First-principles data

In experiments on MoN (P63mc), the volume is 10.01 Å³/atom (diffraction). PBE predicts that δ-MoN in P63mc, hexagonal has an average volume per atom of 10.1 A^3/atom. AM05 predicts that ZnSiN2 in P3m1, trigonal (at 3 GPa) has a calculated band-gap energy of 0.91 eV. When BaSi (Cmcm) at ambient pressure is measured, the volume is 30.97 Å³/atom (diffraction). PBEsol gives BaSi in Cmcm, orthorhombic (at 1 GPa) an average volume per atom of 29.6 A^3/atom. GLLB-SC gives YSr2SbO6 in Fm-3m, cubic a m_e* of 0.43 m_0. PBEsol predicts that BiIn2Ag2 in Cm, monoclinic has a mean distance d_avg of the 11 nearest atoms from the Bi site of 3.196 angstrom. PBEsol gives ordered Sr1.5Ca1.5AuHg in Amm2, orthorhombic (+2% biaxial strain in the (001) plane) a lattice parameter along the a axis of 4.393 angstrom, a cell length b of 12.02 angstrom, a cell parameter along the c axis of 11.72 angstrom, a ρ of 6.322 g/cm³, an average nearest-neighbor distance ⟨d_NN⟩ of 3.192 angstrom and a shortest Sr–neighbor distance in the first coordination shell of 3.267 angstrom. PBE+D3 gives Cs2AuInBr6 in Fm-3m an average volume per atom of 34.5 A^3/atom. revPBE gives Ga2GeSiO7 in Cm, monoclinic (remark: doubtful: it includes the strain energy of another functional's geometry) an E_f of -1.84 eV/atom.